Task: estimate the SevenNet-0 (machine-learned potential) result for In<sub>2</sub>SrBaO<sub>5</sub> (Cc).
Answer: lowest optical phonon frequency at Γ (imaginary shown as negative) 73.28 cm-1

Task: estimate the DFT-PBEsol result for Au<sub>2</sub>Rb<sub>5</sub>CsGe<sub>8</sub> (Pmm2) (-0.8% biaxial strain parallel to (001)).
Answer: m<sub>e</sub>* 0.62 m₀

Task: estimate the LAK result for BaB<sub>6</sub> (Pm-3m) (remark: without LO-TO splitting).
Answer: ω<sub>max</sub>(Γ) 1117 cm-1

Q: What does PBE+D3(BJ) give for TaMoAs2I2 (Cm) (+1% uniaxial strain along [010])?
A: The longest Mo bond length in the first coordination shell is 2.778 Å and the mean lateral strain ε<sub>lat</sub> is -0.180 %.

Q: What does PET-MAD-S 1.6 (machine-learned potential) give for Al<sub>2</sub>PdLi (Fm-3m) (at a pressure of 5 GPa)?
A: The compression modulus is 119 GPa.

Q: What does DFT-PBE give for gamma-CuTi?
A: The electronic density of states near the Fermi level (within about 0.2 eV) is 0.624 states/eV per atom and the ⟨v<sub>F</sub>⟩ is 3.793 10⁵ m/s.

Q: What does rev-vdW-DF2 give for HgCdTe2 (P-4m2)?
A: The volume per atom is 37 Å^3/atom.

Task: estimate the DFT-r2SCAN result for a 2D slab of Ga<sub>2</sub>TeSe (in-plane strain: +0.5%, biaxial).
Answer: computed band-gap energy 1.8 eV

Q: What does GFN1-xTB (tight binding) give for SnGe (P6<sub>3</sub>/mmc)?
A: The relative energy vs. the I-4m2 polymorph is -17.57 meV atom⁻¹.

Q: What does GFN1-xTB (tight binding) give for 3R-WS<sub>2</sub> (remark: doubtful: it relaxed to a cell whose proportions differ from the given one's by over 8%)?
A: The compression modulus is 62 GPa.
Experiment gives WS2 (P63/mmc) a bulk modulus of 61 GPa.

Task: estimate the DFT-PBEsol result for Si<sub>2</sub>GeO<sub>6</sub> (C222).
Answer: longest Ge bond length in the first coordination shell 1.733 Å

Task: estimate the DFT-PBE result for Al<sub>2</sub>NP (Pmc2<sub>1</sub>) (remark: without LO-TO splitting).
Answer: ω<sub>max</sub>(Γ) 645 cm-1

Q: What does PET-OMAD-S+D3(BJ) (machine-learned potential) give for Sn<sub>2</sub>PbBaO<sub>6</sub> (Amm2) (-0.5% biaxial strain parallel to (001)) (remark: without LO-TO splitting)?
A: The ω<sub>max</sub>(Γ) is 722 cm-1.

Q: What does PET-OMAD-S (machine-learned potential) give for Sr<sub>2</sub>NCl (R-3m)?
A: The volume per atom is 22 Å^3/atom.
As measured, it has a volume of 22.81 Å³/atom (diffraction).

Q: What does DFT-PBEsol give for In<sub>3</sub>Li (Pm-3m)?
A: The Poisson's ratio ν<sub>H</sub> in the Hill approximation is 0.353, the polycrystalline longitudinal elastic wave velocity v<sub>l</sub> is 3.042 km/s, the transverse elastic wave velocity in the polycrystal is 1.449 km/s and the Debye temperature Θ<sub>D</sub> from the average sound velocity is 172.6 K.

Task: estimate the DFT-PBEsol result for anatase (TiO<sub>2</sub>) (anatase polymorph as input).
Answer: volume per atom 11 Å^3/atom
Measurements on it find a volume of 11.37 Å³/atom (298 K, diffraction).

Q: What does revPBE give for TiHf<sub>3</sub>O<sub>8</sub> (P-43m)?
A: The volume per atom is 11 Å^3/atom.

Q: What does PBE+D3(BJ) give for SbBr<sub>3</sub> (C2/m) (uniaxially strained by -2.4% along [100], zero transverse strain) (remark: without LO-TO splitting)?
A: The ω<sub>max</sub>(Γ) is 198 cm-1.

Q: What does SevenNet-0 (machine-learned potential) give for YSc<sub>2</sub>N<sub>3</sub> (P-3m1) (remark: without LO-TO splitting)?
A: The ω<sub>max</sub>(Γ) is 625 cm-1.

Task: estimate the DFT-r2SCAN result for HfSiN<sub>2</sub>O (Cc).
Answer: m<sub>e</sub>* 0.53 m₀

Q: What does DFT (LDA) give for a 2D slab of BiSbTe<sub>3</sub> (uniaxially strained in-plane by +0.75%, normal to a shortest lattice vector)?
A: The valence band maximum below the vacuum level is 4.6 eV.

Task: estimate the DFT (LDA) result for AlPO<sub>4</sub> (P3<sub>1</sub>21) (using the AlAsO<sub>4</sub> cell parameters).
Answer: computed band-gap energy 5.2 eV
In experiments on unstrained AlPO4 (phase not stated), the optical gap is 8.1 eV.

Q: What does PBE+D3(BJ) give for monoclinic InSe?
A: The modulus of rigidity (Hill average) is 18.67 GPa, the Young's modulus E in the Hill approximation is 47.22 GPa and the Poisson's ratio ν<sub>H</sub> in the Hill approximation is 0.264.

Task: estimate the SevenNet-l3i5 (machine-learned potential) result for CuZnO2 (P-4m2).
Answer: c<sub>44</sub> 32.00 GPa